crystal	symmetry	case	method	remark	result	experiment
Cd3ZnSe3Te	No. 8	at 3 GPa	PBEsol	without LO-TO splitting	highest zone-center phonon 216 cm⁻¹	-
Sr2Au2NiO2Se2	No. 139	on the lattice of Sr2Ag2NiO2Se2	PBEsol	-	magnetic moment 0.1 μB per atom	-
beta-beryllium oxide	-	+1% uniaxial strain along [001]	r²SCAN	-	mean transverse strain -0.233 %	-
Cu2FeSiS4	I-42m	-	LDA	not the ground state	largest spin moment on one atom 3.096 μB	Cu2FeSiS4 (Pmn21): ordered moment 2.9 μB (for Fe, 2 K, neutron powder diffraction)
Hf4InSnN2	No. 187	-	PET-OMat-S (machine-learned potential)	-	shear modulus (Hill average) 73.47 GPa; Young's modulus (Hill average) 188.4 GPa; elastic constant C11 231.7 GPa; elastic constant C12 88.73 GPa; elastic constant C13 109.3 GPa; elastic constant C33 220.5 GPa	-
Ba2PtH4	No. 139	on the lattice of Sr2PtH4	PBEsol	-	computed band gap 1.5 eV	-
MgBeAsH	No. 156	on the lattice of MgBePH	MACE-MPA-0 (machine-learned potential)	without LO-TO splitting	highest zone-center phonon 1531 cm⁻¹	-
RuPt3	No. 47	-	r²SCAN	-	volume 15 Å³ per atom	-
Sr2TaNbO7	No. 8	-3% biaxial strain in the (001) plane	PBEsol	-	volume 17 Å³ per atom	-
VCu	No. 221	-	PBEsol	-	formation energy 0.3 eV per atom	-
calcium peroxide (CaO2)	No. 15	-	r²SCAN	-	lowest optical phonon at the zone centre (negative if imaginary) 171.9 cm⁻¹; mean lattice thermal conductivity at 300 K 14.17 W/(m K); mean lattice thermal conductivity at 300 K with a single isotope of each element 14.40 W/(m K)	-
InAlSe3	R32	-	PBEsol	-	formation energy -0.6 eV per atom	-
Nb2WPt	No. 71	-	SG4	-	density of states within about 0.4 eV of the Fermi level 0.993 states/eV per atom	-
Ag2CdSnTe4	No. 121	-	vdW-DF3-opt2	-	volume 34 Å³ per atom	-
NbVO5	No. 31	+2.4% biaxial strain in the (001) plane, other dimensions held	DSH	-	computed smallest direct gap 4.779 eV	-
lithium azide (LiN3)	No. 166	-	BLYP+D3(BJ)	-	electron effective mass 1.68 electron masses	-
MgLaPt2P2	No. 164	on the lattice of MgLaNi2P2	HSE06	-	lowest optical phonon at the zone centre (negative if imaginary) 84.00 cm⁻¹	-
Zr3MoSi2Ge2	No. 25	-	HSE06	-	density of states within about 0.2 eV of the Fermi level 0.391 states/eV per atom	-
Ca2SrMg	Cmmm	-	PET-MAD-S 1.6 (machine-learned potential)	-	highest zone-centre vibration of the computed cell 180.1 cm⁻¹	-
CdZn4Se4Te	No. 160	-0.8% biaxial strain in the (11-20) plane	r²SCAN	without LO-TO splitting	highest zone-center phonon 236 cm⁻¹	-
HgZnSe2	Cm	at 4 GPa	r²SCAN	-	lattice constant a 13.56 Å; lattice constant b 4.065 Å; lattice constant c 7.159 Å; density 7.234 g/cm³; mean distance to the nearest neighbour 2.456 Å; shortest distance from Hg to its first shell of neighbours 2.603 Å	-
SnInAsSe	No. 156	-	rev-vdW-DF2	without LO-TO splitting	highest zone-center phonon 217 cm⁻¹	-
Cd5Sn3Se8	No. 166	-1.5% biaxial strain in the (0001) plane	PET-OMat-S (machine-learned potential)	-	volume 25 Å³ per atom	-
Zr2CoNi	No. 11	at 8 GPa	r²SCAN	-	longest distance from Zr to its first shell of neighbours 2.755 Å; change in volume -4.765 %	-